First-principles data

- Cd₂Bi₂S₄IBr (Cm): r2SCAN volume per atom 26 Å^3/atom
- BaSnF₄ (P4/nmm): PBE+D3 volume per atom 18 Å^3/atom
- Sr₃Zr₂NbO₉ (P-3m1): SevenNet-l3i5 (machine-learned potential) volume per atom 14 Å^3/atom
- AgCdSb (F-43m): PET-OMAD-S (machine-learned potential) volume per atom 23 Å^3/atom
- IrCoSi₂ (P2₁): SevenNet-l3i5 (machine-learned potential) volume per atom 12 Å^3/atom
- ZrSSe (P3m1): PBE+D3(BJ) volume per atom 23 Å^3/atom
- CoAuAl₃ (P3m1): EAM (force field) volume per atom 17 Å^3/atom
- Ge3Si3N8 (Pm): LDA volume per atom 11 Å^3/atom
- NiAg3In2 (Pm): PET-OMat-S (machine-learned potential) volume per atom 18 Å^3/atom
- CoSnO₃ (R-3): MACE-MPA-0 (machine-learned potential) volume per atom 12 Å^3/atom
- In₅Ga₂AlP₈ (Pm): PBEsol volume per atom 23 Å^3/atom
- anatase TiO2 (I41/amd): PBE volume per atom 12 Å^3/atom; vs experiment: volume 12.01 Å³/atom (diffraction)
- 1T-HfS₂: rev-vdW-DF2 volume per atom 22 Å^3/atom
- BiSbTe₃ (P2₁/m): PET-OMAD-S+D3(BJ) (machine-learned potential) volume per atom 31 Å^3/atom
- TiTaAl₄ (Amm2): PET-OMat-S (machine-learned potential) volume per atom 16 Å^3/atom
- Sn2S3Se (Pm): PBE+D3(BJ) volume per atom 23 Å^3/atom
- Fe₃Co₂NiSn₆ (Cmmm): MACE-MPA-0 (machine-learned potential) volume per atom 17 Å^3/atom
- MgMn₂Ir (Ama2): PBE (remark: not the ground state) volume per atom 15 Å^3/atom
- PtPdGeSi (P2₁/m): PET-MAD-S 1.6 (machine-learned potential) volume per atom 16 Å^3/atom
- ZrTiGe₂Si₂ (F222): PET-OMAD-S (machine-learned potential) volume per atom 16 Å^3/atom
- TaV2Co6Ni3 (R-3m): r2SCAN (remark: doubtful) volume per atom 11 Å^3/atom
- γ-TiAl (P4/mmm): PET-OMAD-S (machine-learned potential) volume per atom 16 Å^3/atom
- fcc Co: revPBE volume per atom 11 Å^3/atom; vs experiment: volume 11.13 Å³/atom (291 K, diffraction)
- La₄HfZr₃O₁₄ (R-3m): r2SCAN volume per atom 14 Å^3/atom